{"formula": "GeSb2Te4", "case": "isolated sheet, +1.5% in-plane biaxial strain", "xc": "HSE06@PBE", "computed smallest valence-to-conduction band gap at the same k-point [eV]": 0.849}
{"formula": "In3GaTe4", "case": "isolated sheet, -1.5% in-plane biaxial strain", "xc": "HSE06", "computed smallest valence-to-conduction band gap at the same k-point [eV]": 2.195}
{"formula": "Tl3PBr6", "sg": "Fm-3m", "case": "lattice parameters set to Cs3PBr6 values", "xc": "B3LYP", "computed smallest valence-to-conduction band gap at the same k-point [eV]": 2.497}
{"formula": "Li3As", "sg": "Fm-3m", "xc": "HSE06@PBE", "computed smallest valence-to-conduction band gap at the same k-point [eV]": 3.104}
{"formula": "BaCaYPO6", "sg": "F-43m", "xc": "PBE0@PBE", "computed smallest valence-to-conduction band gap at the same k-point [eV]": 7.125}
{"formula": "HfZr2Si3C6", "sg": "P31m", "xc": "RPBE", "computed smallest valence-to-conduction band gap at the same k-point [eV]": 0.979}
{"formula": "Sc2GaAlO6", "sg": "R3", "case": "shear strain of +2.25% between the [0001] and [1-100] directions", "xc": "HSE06", "computed smallest valence-to-conduction band gap at the same k-point [eV]": 6.475}
{"formula": "LiBeAs", "sg": "P4/nmm", "case": "uniaxially strained by -1% along [100]", "xc": "GW (G0W0@PBE)", "computed smallest valence-to-conduction band gap at the same k-point [eV]": 1.931}
{"formula": "YAlO3", "sg": "R-3c", "case": "(0001) in-plane biaxial strain of +1.5%, no out-of-plane cell relaxation", "xc": "PBE", "computed smallest valence-to-conduction band gap at the same k-point [eV]": 4.983}
{"formula": "Ge5SiN8", "sg": "Pm", "case": "uniaxially strained by -1% along [001]", "xc": "HSE06@PBE", "computed smallest valence-to-conduction band gap at the same k-point [eV]": 3.788}
{"formula": "WMoSe4", "sg": "Pmma", "case": "(100)-plane biaxial strain: +3%", "xc": "HSE06@PBE", "computed smallest valence-to-conduction band gap at the same k-point [eV]": 1.671, "experiment": "unstrained WMoSe4 (alloy, P63/mmc): smallest direct gap = 1.56 eV (optical absorption at room temperature)"}
{"formula": "2H-SiC", "sg": "P6_3mc", "case": "starting from the wurtzite structure", "xc": "PBE0@PBE", "computed smallest valence-to-conduction band gap at the same k-point [eV]": 5.689, "experiment": "SiC (cubic, F-43m): smallest direct gap = 6.0 eV (300 K)"}
{"formula": "W2Mo2Se7Te", "sg": "P3m1", "xc": "HSE06@PBE", "computed smallest valence-to-conduction band gap at the same k-point [eV]": 1.856}
{"formula": "Sb2Te3", "case": "isolated sheet, -1% in-plane biaxial strain", "xc": "PBE", "computed smallest valence-to-conduction band gap at the same k-point [eV]": 0.977}
{"formula": "BaFCl", "sg": "F-43m", "xc": "r2SCAN", "computed smallest valence-to-conduction band gap at the same k-point [eV]": 6.758}
{"formula": "RuSi", "sg": "P213", "case": "on the lattice of CoSi", "xc": "PBEsol", "computed smallest valence-to-conduction band gap at the same k-point [eV]": 0.267}